When Al4RhLaSi2 in R-3m, no. 166 is calculated with r²SCAN, the volume is 19.8 Å³ per atom.
We ran r²SCAN on MnCd2O4 in I4/mmm, no. 139 and found that its volume is 11.3 Å³ per atom.
When Cu3As2 in C2/m, no. 12 is calculated with r2SCAN+rVV10, the volume is 15.8 Å³ per atom.
When Hg4SiO4 in I4_1/a, no. 88 is calculated with r2SCAN+rVV10, the volume is 17.0 Å³ per atom.
When Pd5V in C2/m, no. 12 is calculated with r²SCAN, the volume is 14.7 Å³ per atom.
When RhMn3B in Pm-3m, no. 221 is calculated with r²SCAN, the volume is 12.7 Å³ per atom.
When Ta2Se3 in P2_1/m, no. 11 is calculated with r²SCAN, the volume is 20.4 Å³ per atom.
When Ba3YWAs5 in P21/c is calculated with r²SCAN, the volume is 32.4 Å³ per atom.
We ran r²SCAN on Ag5Nb3 in P-1, no. 2 and found that its volume is 17.6 Å³ per atom.
When GaCu2Ge in P-3m1, no. 164 is calculated with r²SCAN, the volume is 15.3 Å³ per atom.
When VBaSe4 in P2_1/c, no. 14 is calculated with r²SCAN, the volume is 30.8 Å³ per atom.
When RhBa3Se5 in P2_1/m, no. 11 (no spin) is calculated with r²SCAN, the volume is 31.4 Å³ per atom.
When SrInO4N in P-1, no. 2 is calculated with r²SCAN, the volume is 13.8 Å³ per atom.
We ran r2SCAN+rVV10 on CuPdVP2 in Pmm2, no. 25 and found that its volume is 13.8 Å³ per atom.
We ran r²SCAN on AlPtSc in I4mm, no. 107 and found that its volume is 17.3 Å³ per atom.
We ran r2SCAN+rVV10 on AlNiSb in P4/nmm, no. 129 and found that its volume is 17.0 Å³ per atom.
We ran r²SCAN on Pt2AgS3 in P-3m1, no. 164 and found that its volume is 18.8 Å³ per atom.
When Mn2Sm2BaSb4 in I-42d, no. 122 is calculated with r²SCAN, the volume is 30.0 Å³ per atom.
We ran r²SCAN on Nb5CrO6 in P4/mmm, no. 123 and found that its volume is 12.2 Å³ per atom.
We ran r2SCAN+rVV10 on AlCd4PTe4 in P-42_1m, no. 113 and found that its volume is 31.6 Å³ per atom.
When IrNi6 in R-3, no. 148 is calculated with r²SCAN, the volume is 11.2 Å³ per atom.
We ran r²SCAN on ScCuSrF6 in P1, no. 1 and found that its volume is 13.6 Å³ per atom.
When CuAg3TeS in P4_332, no. 212 is calculated with HSE06+D3, the volume is 19.8 Å³ per atom.
We ran r2SCAN0 on LiBePO2F4 in Fdd2 and found that its volume is 15.4 Å³ per atom.
When Mn3Cr2H5 in P4/m, no. 83 is calculated with r²SCAN, the volume is 7.1 Å³ per atom.
When PtRh2La3 in P6_3/mcm, no. 193 is calculated with r²SCAN, the volume is 26.1 Å³ per atom.
We ran r²SCAN on AlAgV2 in P4/mmm, no. 123 and found that its volume is 15.1 Å³ per atom.
We ran r²SCAN on Sr4O3 in P6_3/mmc, no. 194 and found that its volume is 21.2 Å³ per atom.
When Be3Pd2Fe in P4/mmm, no. 123 is calculated with PBEsol, the volume is 10.2 Å³ per atom.
When palladium(II) selenite in P2_1/m, no. 11 is calculated with r2SCAN+rVV10, the volume is 15.0 Å³ per atom. Experiment gives it a volume of 15.14 Å³/atom (193 K, diffraction).
When Ga4Ge3 in P-4m2, no. 115 is calculated with r²SCAN, the volume is 20.2 Å³ per atom.
We ran r2SCAN+U+rVV10 on IrTiF5 in C2/m, no. 12 and found that its volume is 14.0 Å³ per atom.